Dy2Mn3Cu9P7 (P-6): calculated and measured properties

### Volume
| source | value | notes |
|---|---|---|
| r2SCAN | 14.1 Å³/atom | calculated |
| lab | 14.34 Å³/atom | 173 K, diffraction |